Crystal & Symmetry & Case & Functional & Remark & Result & measured \\
\hline
hcp Ca & P63/mmc & - & LDA & doubtful & density of states N(E) averaged over approximately E_F ± 0.4 eV 1.245 states/eV per atom & - \\
Ti3S4 (titanium sulfide) & P6_3/m & (0001)-oriented surface, d_slab = 8.4 Å & PBEsol & - & E_surf 1.15 J m⁻² & - \\
NaCuSe (sodium copper selenide) & P4/nmm & neutral Se vacancy, vs. pure elements, 24 atoms/cell & WC & doubtful: it includes the strain energy of another functional's geometry & formation energy E_f 2.62 eV & - \\
Al2Ga2As3P & Pm & - & PBEsol & - & mass density 4.208 g/cm³; average distance from each atom to its closest neighbor 2.411 Å; a 5.609 Å; b lattice parameter 3.974 Å; unit-cell edge length c 7.951 Å; lattice angle β of the conventional cell 90.02 deg & - \\
Zn2SSe & P-4m2 & neutral Se vacancy, (001) biaxial strain ε = -1%, 32-atom cell, relative to the pure elements & MACE-MPA-0 (machine-learned potential) & - & formation energy E_f 3.36 eV & - \\
W & Im-3m & (111) surface, 7.3 Å film & PBE & - & WF 3.85 eV & work function 4.6 eV ((111) face, clean substrate before CO adsorption) \\
BeHgZn2Te4 (beryllium mercury zinc telluride) & Pm & neutral Te interstitial, vs. pure elements, 32 atoms/cell & PET-OMat-S (machine-learned potential) & - & formation energy E_f 1.34 eV & - \\
CoNiSi4 (cobalt nickel silicide) & P4/mmm & (101)-oriented surface, d_slab = 6.2 Å & PBEsol & - & average distance from each atom to its closest neighbor 2.274 Å; film thickness t from the outermost nuclear positions 4.445 Å; smallest interatomic separation 2.252 Å & - \\
tetragonal strontium titanium trioxide & - & - & rVV10 & - & calculated band gap E_g 2.01 eV & band gap 3.26 eV (perovskite, single crystal, 3 K, optical absorption) \\
Ni & Fm-3m & Al substituting for Ni, 1 in 27 & PBE & - & density of states N(E) averaged over approximately E_F ± 0.4 eV 1.470 states/eV per atom; spin polarization near E_F -62.46 %; total magnetic moment per cell 14.87 Bohr magnetons; highest spin moment of any atom 0.650 Bohr magnetons & - \\
InGa2AlO6 (indium gallium aluminum oxide) & R3 & neutral Ga vacancy (site 1 of 2), vs. pure elements, 40 atoms/cell & PBEsol & - & formation energy E_f 9.12 eV & - \\
α-aluminium trifluoride & R-3c & neutral Al vacancy, 32-atom simulation cell & HSE06@PBE & - & calculated largest gap near E_F 8.512 eV; calculated ε(lowest unoccupied) − ε(highest occupied) 0.625 eV; total magnetic moment per cell 3 Bohr magnetons; highest spin moment of any atom 0.329 Bohr magnetons & undoped AlF3 (R-3c): band gap 11.0 eV (approximate value) \\